According to BEEF-vdW, orthorhombic Sn2AuNi2Pd (space group Cmmm, no. 65) has an electronic DOS in a window of about ±0.4 eV centered on the Fermi energy of 0.591 states/eV per atom.

At the HISS level, Ta3NbTi2C6 (space group P3m1) shows a V/N of 10.6 Å³ per atom.

According to PBEsol, tetragonal AlIn5P6 (space group P-4m2, no. 115) (remark: without LO-TO splitting) has a highest phonon wavenumber at q = 0 (without LO–TO splitting) of 406 cm-1.

At the PBEsol level, tetragonal Ir3Sc2Ca (space group P4/mmm, no. 123) (remark: without LO-TO splitting) shows a highest phonon wavenumber at q = 0 (without LO–TO splitting) of 321 cm-1.

At the RS-DDH level, orthorhombic CuLaBaS2Te (space group Cmcm, no. 63) shows a calculated E_g of 1.87 eV.

At the HSE06 level, tetragonal NiLaSb2 (space group P4/nmm, no. 129) shows an electronic DOS in a window of about ±0.2 eV centered on the Fermi energy of 0.409 states/eV per atom.

At the MACE-MPA-0 (machine-learned potential) level, trigonal ScRbGeCl6 (space group P312, no. 149) shows a bulk modulus of 13 GPa.

At the HSE06 level, tetragonal NiTiSb (space group P4/nmm, no. 129) shows a V/N of 16.4 Å³ per atom. Experiment gives NiTiSb (F-43m) a volume of 16.87 Å³/atom (diffraction).

According to HSE06, orthorhombic PdMg2O4 (space group Cmmm, no. 65) has a calculated E_g of 3.40 eV.

According to PBEsol, rhombohedral WSn2MgO6 (space group R3, no. 146) (remark: without LO-TO splitting) has a highest phonon wavenumber at q = 0 (without LO–TO splitting) of 801 cm-1.

At the HSE06 level, FeCo2Pt (space group P4/mmm) shows a V/N of 13.3 Å³ per atom.

At the PBEsol level, tetragonal ordered Sr0.25Ca0.75S (space group P4/mmm, no. 123) (+0.75% [110] uniaxial strain) shows a V/N of 23.6 Å³ per atom.

According to PBEsol, rhombohedral Y2ZnGeO6 (space group R-3, no. 148) has a V/N of 11.1 Å³ per atom.

According to PBEsol, orthorhombic ordered Ti0.75Zr0.25 (space group Cmmm, no. 65) (remark: doubtful) has an electron-phonon resistivity at 300 K of 51.9 μΩ·cm.

At the PBEsol level, rhombohedral RuLaSrBaO6 (space group R3, no. 146) (-1.5% [11-20] uniaxial strain) (remark: not the ground state) shows a V/N of 14.9 Å³ per atom.

At the optB88-vdW level, monoclinic ordered Ge0.25Si0.75 (space group P2/m, no. 10) (-1.5% equibiaxial strain in (010), other strain components zero) (remark: without LO-TO splitting) shows a highest phonon wavenumber at q = 0 (without LO–TO splitting) of 506 cm-1. When Ge0.25Si0.75 (diamond-type random alloy, Fd-3m) is measured, the highest zone-centre phonon is 502 cm⁻¹ (film, 300 K, Raman scattering).

At the PET-MAD-S 1.6 (machine-learned potential) level, tetragonal NaRb2AsBr2Cl4 (space group I4/mmm, no. 139) shows a lowest q = 0 optical phonon frequency ν_opt (minus sign if imaginary) of -42.99 cm-1.

According to WC, orthorhombic CaK2Te2 (space group Ibam, no. 72) has a calculated E_g of 2.09 eV.

According to revTPSS, trigonal ordered ZnSe0.25Te0.75 (space group P3m1, no. 156) (remark: doubtful: it includes the strain energy of another functional's geometry) has a ΔE_f of -0.41 eV/atom.

At the PBEsol+D3(BJ) level, 4H-SiC (space group P63mc, no. 186) ((0001) plane strained biaxially by -2.4%) shows an E(ε) − E(0) of 25.00 meV per atom and an average in-plane normal stress (+ tensile, − compressive) of -16.23 GPa.

At the PBEsol level, rhombohedral Be2KBO3F2 (space group R32, no. 155) ((10-10) plane strained biaxially by -1.5%) shows an E(ε) − E(0) of 2.178 meV per atom and an average in-plane normal stress (+ tensile, − compressive) of -1.980 GPa.

According to PBEsol, tetragonal Ru2FeTa (space group P4/mmm, no. 123) has a length of lattice vector a of 3.843 angstrom, a c lattice constant of 3.710 angstrom, a density of 13.30 g/cm³, a ⟨d_NN⟩ of 2.671 angstrom and an average distance between Fe and its 8 nearest neighbours of 2.671 angstrom.

At the HSE06 level, orthorhombic InAu4Sc (space group Cmmm, no. 65) shows a calculated E_g of 0.00 eV.

At the r2SCAN+D3(BJ) level, trigonal Ga2InTeSe2 (space group P3m1, no. 156) ((0001) plane strained biaxially by +3.6%) shows a lowest q = 0 optical phonon frequency ν_opt (minus sign if imaginary) of 16.11 cm-1.